[DFT (r2SCAN)] BaEu2ZnO5 [Pnma]: bulk modulus = 126 GPa
[DFT (r2SCAN)] trigonal Ba₃MgPt₂O₉ [P-3m1]: bulk modulus = 143 GPa
[DFT (r2SCAN)] monoclinic La₃Ag₄In₂ [C2/m]: bulk modulus = 59 GPa
[DFT (r2SCAN)] trigonal La₂Pt₄GaAl [P-3m1]: bulk modulus = 110 GPa
[DFT (r2SCAN)] tetragonal Co₂Ni₃ [I4/mmm]: bulk modulus = 223 GPa
[DFT (r2SCAN)] Cr5As4 [I4/m]: bulk modulus = 61 GPa
[DFT (r2SCAN)] monoclinic WRuB [C2/m]: bulk modulus = 337 GPa
[DFT (r2SCAN)] AgCuO2 [P21/c]: bulk modulus = 101 GPa [lab value: AgCuO2 (C2/m): bulk modulus 118.2 GPa (high-pressure X-ray powder diffraction to 36 GPa)]